[at 0 K, r2SCAN] CuBSeS [Cc]: largest linear electro-optic coefficient at constant strain = 1.01 pm/V, maximum ratio of clamped n³r to the dielectric constant in the field direction = 2.46 pm/V, constant-strain EO figure of merit n³r in the most favorable direction = 23.3 pm/V
[HSE06, with r2SCAN's spin-orbit correction] orthorhombic SnS [Pnma], wavelength: 580, thickness: 500, diameter: 5, bias: 0, gap: HSE06, bands: semilocal: computed photodiode Eg = 1.34 eV
[HSE06, with r2SCAN's spin-orbit correction] PbGa2O5 [P21/c], wavelength: 355, thickness: 2000, diameter: 80, bias: 5, gap: HSE06, bands: semilocal: computed photodiode Eg = 2.29 eV
[r2SCAN+rVV10] Rb7Na3Er4GeF24 [R3] (remark: 4f moments left out): net spin moment = 0.0 μB per atom
[r²SCAN] Sc4AlB6 [Cmmm]: modulus of elasticity in shear = 153 GPa, elastic modulus (E) = 346 GPa
[PBEsol] TaC [P63/mmc]: average volume per atom = 11 Å³/atom; vs measured: TaC (Fm-3m): volume 11.04 Å³/atom (diffraction)
[r²SCAN] Lu5Zr3Co16 [P-43m]: largest atomic magnetic moment = 1.38 μB, μ_0M_s = 0.52 T, Fermi-level spin polarization magnitude = 42 %, energy of the lowest non-ferromagnetic order relative to the ferromagnetic state = 44 meV per magnetic atom
[HSE06] LiVMo2Se6 [P63/mcm]: computed smallest valence-to-conduction band separation at the same k-point = 1.37 eV
[r2SCANh] NaNbO3 [R-3c]: computed smallest valence-to-conduction band separation at the same k-point = 5.40 eV, computed energy gap including spin-orbit interaction = 5.39 eV, ρ = 4.21 g/cm^3, decomposition energy ΔEd (compound minus competing phases) = 15 meV/atom; vs measured: NaNbO3 (Pbcm): smallest direct gap 4.45 eV (295 K, spectroscopic ellipsometry), band gap 3.4 eV (photoconductivity); NaNbO3 (lueshite, Pbcm): density 4.44 g/cm³
[r²SCAN] Sn3Ge5Si2O20 [Cmm2], (100) facet: γ_surf = 1.1 J m-2
[Boltzmann equation in PET-MAD, on a structure that the potential relaxed and DFT didn't] Cs2HfMo3O12 [R32], temperature: 300: direction-averaged lattice thermal conductivity at room temperature from the phonon BTE with a machine-learning interatomic potential = 1.51 W/(m·K), κL along the highest-κL direction (BTE, MLIP, 300 K) = 1.83 W/(m·K), lowest principal lattice thermal conductivity (LTC) at room temperature from a phonon BTE calculation with a machine learning potential (MLP) = 1.34 W/(m·K), anisotropy factor κ_lat(max)/κ_lat(min) at room temperature from the BTE with MLIP force constants = 1.36, isotropic average of κl at room temperature in the absence of isotopic disorder (MLFF-based Boltzmann transport calculation) = 1.51 W/(m·K), avg. phonon linewidth/frequency (300 K, BTE, ML potential) = 2.99 %
[Boltzmann equation in r2SCAN] MgGa2GeN4 [I-42m], temperature: 300: average κL (r2SCAN, 300 K) = 89.3 W/(m·K), 300 K lattice thermal conductivity (LTC) in the lowest-κ direction from r2SCAN Boltzmann transport calculations = 89.18 W/(m·K), ratio of maximum to minimum directional lattice thermal conductivity at room temperature from the Boltzmann transport equation with the r2SCAN functional = 1.00, mean fractional phonon linewidth at room temperature from r²SCAN Boltzmann transport calculations = 0.41 %, fractional contribution of intermode tunnelling to κph at room temperature from the phonon Boltzmann equation in r2SCAN = 0.14 %
[r2SCAN+rVV10] Th3Pd5-type Er3Si5: current spin polarisation (positive for majority spin) = 0.00 %, RMS Fermi velocity vF,rms = 5.53 10⁵ m/s, lowest plasma frequency ωp along any direction = 3.37 eV, resistivity scaling figure of merit ρ0 × λ = 24.1 10⁻¹⁶ Ω m², ρλ along the best axis = 20.2 10⁻¹⁶ Ω m², resistivity–mean free path product along the least favorable axis = 26.7 10⁻¹⁶ Ω m²
[r2SCAN+rVV10] Cu3GeS4 [I-42m], (105) facet: γ_surf = 0.8 J m-2
[r2SCAN+U, with HSE06's ε∞] pseudobrookite Fe2TiO5: εs = 22
[r2SCAN+U] Co4SiO8 [F-43m]: ρ = 5.38 g/cm^3, decomposition energy ΔEd (compound minus competing phases) = 142 meV/atom
[r²SCAN] Sc2GaAl5 [I4mm]: average volume per atom = 17 Å³/atom
[r²SCAN] Hf4CN3 [Pm-3m]: current spin polarisation (positive for majority spin) = 0.00 %, lowest plasma frequency ωp along any direction = 7.53 eV, ωp (maximum over directions) = 7.53 eV, resistivity scaling figure of merit ρ0 × λ = 8.8 10⁻¹⁶ Ω m², ρλ along the best axis = 8.8 10⁻¹⁶ Ω m², resistivity–mean free path product along the least favorable axis = 8.8 10⁻¹⁶ Ω m²
[r²SCAN] ZrRhAs [F-43m]: computed smallest valence-to-conduction band separation at the same k-point = 1.69 eV
[r2SCAN+U] Ti2O3 [Pbca] (remark: the magnetic order is undecided): largest atomic magnetic moment = 0.66 μB, μ_0M_s = 0.00 T, energy of the lowest non-ferromagnetic order relative to the ferromagnetic state = -13 meV per magnetic atom
[G0W0 from r2SCAN (with r2SCAN's spin-orbit coupling added)] MgBeTeS [R3m]: minimum vertical band gap from one-shot GW with spin-orbit coupling = 3.78 eV, computed offset of the smallest direct gap above the band gap in G0W0 with SOC = 0.35 eV
[r²SCAN] VW2O6 [P42/mnm]: ρ = 8.81 g/cm^3, atomization energy per atom = 6.49 eV atom⁻¹, N(EF) = 0.077 per eV per atom
[Boltzmann equation in the hybrid HSE06] KCuO2 [Pmmm], temperature: 300: direction-averaged lattice thermal conductivity κ_lat at room temperature from the HSE06 phonon BTE = 10.95 W/(m·K), lowest directional lattice thermal conductivity at room temperature from the Boltzmann transport equation with HSE06 = 2.44 W/(m·K), max/min LTC anisotropy at room temperature (DFT-HSE06 + BTE) = 11.39, mean relative phonon linewidth at room temperature (BTE, HSE06) = 4.01 %, coherence (tunnelling) conductivity normalised to total κL at room temperature (HSE06 + BTE) = 2.55 %
[r²SCAN] MgAlPS [R3m]: formation energy = -1.1 eV atom⁻¹
[Boltzmann equation in r2SCAN] rock-salt MgS, temperature: 300: average κL (r2SCAN, 300 K) = 17.0 W/(m·K), 300 K lattice thermal conductivity (LTC) in the lowest-κ direction from r2SCAN Boltzmann transport calculations = 17.01 W/(m·K), ratio of maximum to minimum directional lattice thermal conductivity at room temperature from the Boltzmann transport equation with the r2SCAN functional = 1.00, mean fractional phonon linewidth at room temperature from r²SCAN Boltzmann transport calculations = 1.33 %, fractional contribution of intermode tunnelling to κph at room temperature from the phonon Boltzmann equation in r2SCAN = 1.19 %
[HSE06] BaCaV2O7 [Pnma]: computed smallest valence-to-conduction band separation at the same k-point = 4.86 eV, computed energy gap including spin-orbit interaction = 4.84 eV
[HSE06] GaP [P42/mnm]: lattice thermal conductivity κa at room temperature (Boltzmann transport, HSE06 hybrid functional) = 51.49 W/(m·K), lattice contribution to the thermal conductivity along b at room temperature (Boltzmann transport, HSE06 hybrid functional) = 51.49 W/(m·K), κL along c at room temperature (HSE06, phonon BTE) = 71.13 W/(m·K), phonon MFP at 50% of cumulative κL at room temperature from the HSE06 Boltzmann transport equation = 629.8 nm, orientation-averaged phonon thermal conductivity at room temperature excluding phonon-isotope scattering (BTE with the HSE06 hybrid functional) = 60.69 W/(m·K), HSE06-BTE ratio of four-phonon to total scattering for heat-conducting modes at room temperature = 12.6 %; vs measured: GaP (F-43m): thermal conductivity 110 W/(m K) (298 K, undoped); GaP (cubic, F-43m): thermal conductivity 75.2 W/(m K) (298 K)
[LDA] Mg5In2Ga [I4/mcm], (112) facet: work function φ = 3.9 eV
[r²SCAN] V2Mo2O11 [R-3m]: high-frequency relative permittivity = 7.39
[HSE06] Bi2Zn3O6 [I-43m]: net spin moment = 0.0 μB per atom
[r²SCAN] TaO(AsO4) [Cmc21]: hydrostatic piezoelectric charge coefficient = 5.7 pC/N, algebraically smallest principal piezoelectric strain constant under a polar-axis field = 0.4 pC/N, largest shear component of the piezoelectric tensor dij = 2.8 pC/N, maximum thickness-shear mode (TSM) coupling k² = 0.1 %
[r2SCAN's bands fitted to HSE06's (with spin-orbit coupling)] ullmannite-type BiIrTe, temperature: 600, bands: hse06, carriers: holes, doping: 19: E_CBM − E_VBM of the bands used (HSE06+SOC) = 0.90 eV